First-principles data

## Ti₄FeIr₂Cu in R3̄m, no. 166
RPBE results
remark: doubtful: it includes the strain energy of another functional's geometry
formation energy: -0.54 eV per atom

## tetragonal rutile SnO₂
GGA-PBE results
volume: 12.6 Å³ per atom
experiment: volume 11.92 Å³/atom (diffraction)

## MgP2SnS6, sheet
GGA-PBE results
electron affinity: 3.89 eV

## kesterite-type Cu₂ZnSnS₄, +3% uniaxial deformation along [100]
revPBE+D3(BJ) results
energy relative to the unstrained cell: 2.349 meV/atom
uniaxial stress, positive in tension: 1.328 GPa

## HfN in F-43m
r2SCAN meta-GGA results
density of states within about 0.2 eV of the Fermi level: 0.299 states/eV per atom

## Sc₂GaYN₄ in Imm2, no. 44
GGA-PBE results
mean electron effective mass: 0.24 electron masses

## zinc blende Si₀.₅Ge₀.₅, (110) plane strained biaxially by +1.6%
GFN1-xTB (tight binding) results
volume: 23.7 Å³ per atom

## demicheleite-(I) (BiSI) in Pnma, no. 62
PBE+D3(BJ) results
density: 6.822 g/cm³
mean distance to the nearest neighbour: 2.821 Å
lattice constant a: 8.455 Å
lattice constant b: 4.158 Å
lattice constant c: 10.19 Å
mean distance from the I site to its 2 nearest neighbours: 3.219 Å
experiment: density 6.87 g/cm³ (298 K, X-ray), a = 8.46, b = 4.14, c = 10.15 Å (diffraction, on the paper's own axes)